Computed values

Task: estimate the GW (G₀W₀@PBE) result for 1T-SnSSe ((0001) biaxial strain, ε = +0.8%).
Answer: calculated minimum vertical band gap 1.583 eV

Q: What does HSE06@PBE give for monoclinic W₂PtS₄Se₂ (Cm)?
A: The calculated minimum vertical band gap is 0.892 eV.

Task: estimate the r2SCAN+rVV10 result for CsKY2Cd2N4 (I-42m) (+0.8% biaxial strain in the (001) plane).
Answer: calculated minimum vertical band gap 1.344 eV

Task: estimate the DFT (r2SCAN) result for monoclinic WO₃ (P2₁/c) ((001) biaxial strain, ε = -1%).
Answer: calculated minimum vertical band gap 1.456 eV
In experiments on unstrained WO3 (P21/c), the smallest direct gap is 3.5 eV (direct optical gap, photoelectrochemical).

Task: estimate the GW (G₀W₀@PBE) result for tetragonal Sn₂ZrTiO₆ (P4mm).
Answer: calculated minimum vertical band gap 3.249 eV

Q: What does HSE06@PBE give for trigonal HgZnS₂ (P3m1) (at 1 GPa)?
A: The calculated minimum vertical band gap is 1.488 eV.

Task: estimate the HSE06@PBE result for rock-salt GaN (Fm3̄m) ((001) biaxial strain, ε = -3%).
Answer: calculated minimum vertical band gap 3.464 eV
Measurements on unstrained GaN (wurtzite, P63mc) find a band gap of 3.44 eV (300 K).

Task: estimate the DFT (PBE) result for monoclinic ScGaN₂ (C2/m).
Answer: calculated minimum vertical band gap 1.467 eV

Task: estimate the HSE06@PBE result for Ba3HfF10 (Pmmm).
Answer: calculated minimum vertical band gap 7.850 eV

Q: What does HSE06@PBE give for orthorhombic Ga₂AlN₃ (Imm2)?
A: The calculated minimum vertical band gap is 3.801 eV.
As measured, Ga2AlN3 (alloy, P63mc) has a band gap of 4.09 eV (film, photoluminescence peak).

Task: estimate the LDA+U result for Cu2InAlO4 (Imm2).
Answer: calculated minimum vertical band gap 1.193 eV

Q: What does DFT (PBEsol) give for InGaAlAs3 (Cm)?
A: The calculated minimum vertical band gap is 0.510 eV.

Q: What does hybrid DFT (HSE06) give for trigonal CdSiCS (P3m1) (-1.5% uniaxial strain parallel to [0001])?
A: The calculated minimum vertical band gap is 2.209 eV.

Task: estimate the r2SCAN+rVV10 result for InTe (P-6m2).
Answer: calculated minimum vertical band gap 0.719 eV
Experimentally, InTe (I4/mcm) has a band gap of 0.22 eV (polycrystal, optical absorption).

Q: What does DFT (PBE) give for Cd4SSe2Te (P3m1) (remark: doubtful: the gap is so narrow that the bands may be crossed or inverted)?
A: The calculated minimum vertical band gap is 0.054 eV.

Q: What does HSE06@PBE give for monoclinic LiAuI₄ (P2₁/c) ((001) biaxial strain, ε = +1%)?
A: The calculated minimum vertical band gap is 1.136 eV.

Task: estimate the LAK result for trigonal HfSiC₂ (P3m1).
Answer: calculated minimum vertical band gap 1.283 eV

Task: estimate the DFT (LDA) result for orthorhombic BiSeI (Pnma).
Answer: calculated minimum vertical band gap 1.342 eV
When BiSeI (Pnma) is measured, the smallest direct gap is 1.39 eV (film, room-temperature photoluminescence peak).

Task: estimate the HSE06@PBE result for monoclinic CdZn₃O₄ (Cm) (+2% biaxial (100) strain at constant perpendicular cell length).
Answer: calculated minimum vertical band gap 1.891 eV
When CdZn3O4 (alloy, P63mc) is measured, the band gap is 2.46 eV (film, near-band-edge luminescence).

Task: estimate the PBE0@PBE result for orthorhombic ZnSiN₂ (+1% biaxial (001) strain at constant perpendicular cell length).
Answer: calculated minimum vertical band gap 5.777 eV

Q: What does GW (G₀W₀@LDA) give for trigonal Ga₂AlPAs₂ (P3m1)?
A: The calculated minimum vertical band gap is 1.156 eV.

Task: estimate the GW (G₀W₀@PBE) result for rock-salt CaS (Fm-3m).
Answer: calculated minimum vertical band gap 5.133 eV
When it is measured, the smallest direct gap is 5.34 eV (NaCl type, single crystal, 2 K, direct gap at X point).

Task: estimate the DFT (r2SCAN) result for orthorhombic KBiHf₂O₆ (Amm2).
Answer: calculated minimum vertical band gap 4.417 eV

Task: estimate the HSE06@PBE result for KLaZr2O6 (I-42m) (+2.4% biaxial strain in the (001) plane).
Answer: calculated minimum vertical band gap 5.369 eV

Q: What does r2SCAN+D3(BJ)-ATM give for CdZnTe2 (P-4m2)?
A: The calculated minimum vertical band gap is 1.400 eV.

Task: estimate the WC result for tetragonal Pb₂ZrTiO₆ (P4/mmm) (optimization started from an orthorhombic Pmmm cell).
Answer: calculated minimum vertical band gap 1.675 eV

Task: estimate the HSE06@PBE result for MgZnO2 (Cm) (+1.5% biaxial strain in the (001) plane, other dimensions held).
Answer: calculated minimum vertical band gap 3.584 eV
In experiments on MgZnO2 (alloy, P63mc), the band gap is 4.5 eV (film).

Task: estimate the PBEsol0 result for C (Fd-3m) (+1.8% shear strain between [110] and [001]).
Answer: calculated minimum vertical band gap 7.405 eV
In the lab, unstrained C (diamond, Fd-3m) shows a smallest direct gap of 7.4 eV (298 K).

Task: estimate the DFT (PBEsol) result for Hf3SnO8 (I-42m).
Answer: calculated minimum vertical band gap 3.593 eV

Q: What does DFT (r2SCAN) give for palmierite-type Ba3Nb2O8 (R-3m) (+4.5% uniaxial strain along [1-100])?
A: The calculated minimum vertical band gap is 5.295 eV.

Q: What does PBE+D3 give for GaAl2N3 (P3m1) (+1% biaxial strain in the (0001) plane, other dimensions held)?
A: The calculated minimum vertical band gap is 2.719 eV.
Experiment gives GaAl2N3 (alloy, P63mc) a band gap of 4.87 eV (film, optical transmittance and reflectance).

Task: estimate the DFT (PBE) result for monoclinic InGaSTe (Pm) ((001) biaxial strain, ε = +1.6%).
Answer: calculated minimum vertical band gap 1.036 eV